* TaV2Ga in P4/mmm: HSE06 lowest optical phonon at the zone centre (negative if imaginary) 148.9 cm⁻¹
* Zn2Be3Te5 in I-4m2: PET-OMAD-S+D3(BJ) (machine-learned potential) lowest optical phonon at the zone centre (negative if imaginary) 49.28 cm⁻¹
* orthorhombic intermetallic ZrNbAl6 in Cmmm: PBEsol lowest optical phonon at the zone centre (negative if imaginary) 140.7 cm⁻¹, electron-phonon coupling constant λ 0.147, electrons' mean free path at 300 K 16.98 nm
* tetragonal intermetallic ScRh2Pt in P4/mmm: PET-OMat-S (machine-learned potential) lowest optical phonon at the zone centre (negative if imaginary) 135.3 cm⁻¹
* tetragonal intermetallic Pd2MgCu3 in P4/mmm, on the lattice of Pd2AgCu3: PBEsol lowest optical phonon at the zone centre (negative if imaginary) 104.3 cm⁻¹
* tetragonal copper zinc tin sulfide Cu2ZnSnS4 in I-42m, -1.5% uniaxial strain along [100]: PBEsol lowest optical phonon at the zone centre (negative if imaginary) 72.25 cm⁻¹, mean lattice thermal conductivity at 300 K 12.91 W/(m K), lattice thermal conductivity across the c axis at 300 K 13.50 W/(m K), lattice thermal conductivity along the c axis at 300 K 11.73 W/(m K), mean lattice thermal conductivity at 300 K with a single isotope of each element 13.19 W/(m K) [lab value: unstrained Cu2ZnSnS4 (I-42m): thermal conductivity 3 W/(m K) (300 K, measured total conductivity of a poor electrical conductor)]
* YNbSe4 in C2/c, -2% biaxial strain in the (010) plane: PET-MAD-S 1.6 (machine-learned potential) lowest optical phonon at the zone centre (negative if imaginary) 56.78 cm⁻¹
* tetragonal intermetallic Lu2Ga in I4/mmm: HSE06 lowest optical phonon at the zone centre (negative if imaginary) 80.30 cm⁻¹